With PBEsol, we obtain for Ni4AuCuSn2 (Amm2) a density of states N(E) averaged over approximately E_F ± 0.2 eV of 0.585 states/eV per atom.
With PBEsol, we obtain for Mg2CdZnO4 (C2/m) (+2% biaxial strain in the (100) plane, other dimensions held) (remark: doubtful) a strain energy per atom of 9.277 meV/atom.
With PBE, we obtain for HfMo2N3 (P-3m1) a ρ_calc of 10.70 g/cc, an avg. NN distance r_NN of 2.206 Å, a unit-cell edge length a of 2.924 Å and a unit-cell parameter c of 17.28 Å.
With MACE-MPA-0 (machine-learned potential), we obtain for Sr2TiBiO6 (P4/mmm) a C44 of 53.01 GPa, a Poisson's ratio (Hill) of 0.260, a longitudinal sound velocity v_l (polycrystalline) of 6.038 km s⁻¹, a polycrystalline transverse sound velocity of 3.438 km s⁻¹ and a Debye temperature (elastic) of 467.1 K.
With PBE, we obtain for Li2PbSb2O7 (I4/mmm) a formation enthalpy of -1.46 eV atom⁻¹.
Calculations on ordered ZnS0.75Se0.25 (P3m1) with PET-OMAD-S (machine-learned potential) yield an average volume per atom of 20.0 A^3/atom.
With GFN1-xTB (tight binding), we obtain for ordered W0.5Mo0.5S2 (P-6m2) ((0001) plane strained biaxially by +2%, remaining dimensions unchanged) (remark: doubtful: it relaxed to a cell whose proportions differ from the given one's by over 8%) a strain energy per atom of 9.061 meV/atom and a ⟨σ_∥⟩ (tension positive) of 4.035 GPa.
Calculations on α-cristobalite SiO2 (P41212) with LAK yield a calculated band gap E_g of 5.80 eV. When SiO2 (phase not stated) is measured, the band gap is 9.0 eV (300 K).
Calculations on SrMnO3 (I4/mcm) with PBE yield an average volume per atom of 11.2 A^3/atom. In the lab, SrMnO3 (P63/mmc) shows a volume of 11.64 Å³/atom (diffraction).
Calculations on CoNi4Si10 (R-3m) with SevenNet-0 (machine-learned potential) yield a formation enthalpy of -0.40 eV atom⁻¹.
Calculations on a two-dimensional (2D) nanosheet of InGaSeTe with rSCAN yield a calculated band gap E_g of 2.18 eV.
Calculations on Ga2SbBr (R-3m) with PET-MAD-S 1.6 (machine-learned potential) yield a formation enthalpy of -0.16 eV atom⁻¹.
With HSE06@PBE, we obtain for KYHg2Cl8 (Cm) (on the lattice of KYCd2Cl8) a calculated min. direct gap of 3.337 eV.
Calculations on Fe2Co3Ni3 (P4mm) with PET-OMat-S (machine-learned potential) (remark: without LO-TO splitting) yield an ω_max(Γ) of 278 cm-1.
Calculations on In4TeSe2S (R3m) with MACE-MPA-0+D3(BJ) (machine-learned potential) yield an arithmetic mean of the Voigt and Reuss shear moduli of 11.73 GPa, a Hill Young's modulus E_H of 30.04 GPa, a C11 of 56.08 GPa, a C12 of 20.24 GPa, a C13 of 9.82 GPa and a C33 of 28.48 GPa.
With PBE, we obtain for B2 RuZr (Pm-3m) an average volume per atom of 17.5 A^3/atom. When it is measured, the volume is 17.21 Å³/atom (diffraction).
With PET-MAD-S 1.6 (machine-learned potential), we obtain for TiCrAlC (P-3m1) (+1% biaxial strain in the (0001) plane) an average volume per atom of 12.5 A^3/atom.
With MS2, we obtain for ordered Hf0.25Zr0.75N (Cmmm) ([100], [001] shear strain component = +1.12%) a density of states N(E) averaged over approximately E_F ± 0.2 eV of 0.331 states/eV per atom.
With PBEsol, we obtain for CoPtNi6 (P4/mmm) a density of states N(E) averaged over approximately E_F ± 0.2 eV of 1.434 states/eV per atom, a spin polarisation of the electronic states near the Fermi level of -70.88 % and a largest on-site spin moment of 1.823 μB.
Calculations on Cu2InGaO4 (P-3m1) (-1.2% strain applied along the [1-100] axis) with MACE-MPA-0 (machine-learned potential) yield an average volume per atom of 12.9 A^3/atom.
With PBE, we obtain for Y2Cl3 (C2/m) (+2.4% biaxial strain in the (001) plane) an average volume per atom of 28.1 A^3/atom.
With PBE, we obtain for a sheet of ScGe2SbS5 (+1% biaxial strain in its plane) a strain energy per atom of 1.379 meV/atom and an average in-plane stress σ_2D (+ tensile, − compressive) of 1.796 N/m.
With HSE06@PBE, we obtain for a two-dimensional (2D) nanosheet of Bi3SbTe6 (uniaxial strain ε_xx = +0.5%, x ∥ shortest lattice vector) an IP of 5.54 eV.
Calculations on CaMnO3 (Pm-3m) with PBEsol yield a net magnetization of 0.00 μB per atom.
Calculations on CdHg5S6 (Pm) with PBE yield an average volume per atom of 26.7 A^3/atom.
Calculations on half-Heusler LuNiBi (F-43m) (-0.5% biaxial strain in the (001) plane) with PBEsol yield a ρ_calc of 11.82 g/cc, an avg. NN distance r_NN of 2.723 Å, a shortest Lu–X distance (X in the first shell) of 2.723 Å, a maximum first-shell Lu–neighbour separation r_max of 2.723 Å and a relative change in the (001) interplanar spacing of 0.266 %.
With LAK, we obtain for KLiTa2O6 (R3) (external pressure of 3 GPa) a calculated min. direct gap of 3.727 eV.
With PET-OMat-S (machine-learned potential), we obtain for CuGaSi (F-43m) a formation enthalpy of 0.11 eV atom⁻¹.
With PET-OMat-S (machine-learned potential), we obtain for Rb6BiAs (P4/mmm) (external pressure of 3 GPa) an average volume per atom of 36.3 A^3/atom.
With PET-OMat-S (machine-learned potential), we obtain for Sr3TiMoO7 (I4mm) (+0.8% strain applied along the [100] axis) an average volume per atom of 13.8 A^3/atom.
With PBE, we obtain for LaCeNiO4 (I4mm) (biaxially strained by +3% in the (001) plane) (remark: doubtful) a net magnetization of 0.06 μB per atom.
Calculations on ordered Ga0.75Al0.25Sb (Amm2) with LDA yield a maximum first-shell Ga–neighbour separation r_max of 2.632 Å.